| formula | space group | case | method | result | observed |
|---|---|---|---|---|---|
| rhombohedral FeNiTi₂O₆ | No. 146 | - | SevenNet-0 (machine-learned potential) | elastic stiffness coefficient c44 15.20 GPa; ν_H 0.403; polycrystalline longitudinal sound velocity 5.919 km s⁻¹; v_t (polycrystal) 2.390 km s⁻¹; Debye temperature (elastic) 366.3 K | - |
| wurtzite GaSb | - | pressurized to 0.5 GPa | MACE-MPA-0 (machine-learned potential) | elastic stiffness coefficient c44 23.11 GPa; ν_H 0.282; polycrystalline longitudinal sound velocity 4.025 km s⁻¹; v_t (polycrystal) 2.219 km s⁻¹; Debye temperature (elastic) 238.5 K | GaSb (F-43m) at ambient pressure: Poisson's ratio 0.248 (isotropic average of measured elastic constants), longitudinal speed of sound 4.26 km/s (298 K), transverse speed of sound 2.52 km/s, Debye temperature 266 K (referred to 0 K) |
| trigonal HgMn₃Te₄ | No. 164 | - | PET-OMat-S (machine-learned potential) | elastic stiffness coefficient c44 4.33 GPa | - |
| trigonal GaSbO₄ | No. 152 | - | MACE-MPA-0 (machine-learned potential) | elastic stiffness coefficient c44 15.21 GPa; ν_H 0.287; polycrystalline longitudinal sound velocity 3.062 km s⁻¹; v_t (polycrystal) 1.674 km s⁻¹; Debye temperature (elastic) 220.1 K | - |